compound, symmetry, system, experiment, functional, remark, calculated band gap [eV]
TaW2Mo, F-43m, "(110) surface, 4.5 Å film", -, HSE06, -, 0.00
Hf2Se4Te2Zr, Cm, -, -, TASK, -, 0.53
CsN2V, Fd-3m, -, -, PBEsol, -, 0.57
AgSc2Zr2(110) slab, I4/mmm, thickness t = 4.5 Å, -, r2SCAN+D3(BJ), -, 0.00
Br5InNa4(100) slab, I4/m, thickness t = 9.6 Å, -, sX-LDA, -, 3.25
Co2Sc2Si(100) slab, Immm, thickness t = 5.6 Å, -, HISS, -, 0.00
In2AsSb, Pmc21, "(110) surface, 11.6 Å film", "InAs0.50Sb0.50 (alloy, zinc blende, F-43m): band gap = 0.11 eV (film, 5 K, magneto-infrared transmission)", HSE06, -, 1.10
MnPtS2Se2, P2/m, -, -, PBE0-1/3, not the ground state, 0.43
O10SeSn2Te, C2, -, -, PBEsol+D3(BJ), -, 1.57
SSeSn2, Pmc21, "free-standing 2D crystal, 1L", -, r2SCAN+rVV10, -, 1.55
Ag4Al3, R3, -, -, PBEsol, -, 0.00
Y5SiSe5, C2/m, "(100) surface, 12.1 Å film", -, r2SCAN+SOC, -, 0.00
As3Fe2Ge8P5, P1, -, -, HSE06, -, 1.64
Tl2SeCl2Br4, I4/m, -, -, HSE06, -, 2.39
AgAs2AuCa2, -, "slab cut parallel to the (11-20) plane, about 9 Å thick, with lithium in place of the outermost silver", -, HSE06, -, 1.08
MoCr, Pm-3m, "(110) surface, 10.5 Å film", -, HSE12s, -, 0.00
MoW4(100) slab, I4/m, thickness t = 7.0 Å, -, PBEsol+DMFT, -, 0.00
BiNiSn, -, "slab cut parallel to the (11-20) plane, thickness t ≈ 8 Å (ordered-cell indices)", -, PBEsol, -, 0.00
Co2Cu4NiPt(11-20) slab, P3m1, thickness t = 3.8 Å, -, HISS, -, 0.00
HfIn5Zn2Zr3, Pm, -, -, r2SCAN, -, 0.00
Ba2SrPd, Immm, -, -, rev-vdW-DF2, -, 0.00
Fr3Cu2AgSb2, C2/m, -, -, r2SCAN+SOC, -, 1.37
Y4ScAlO9, P21/c, -, -, AM05, -, 3.96
Cl4HfZr, Pm, -, -, HSE06+D3(BJ), -, 1.35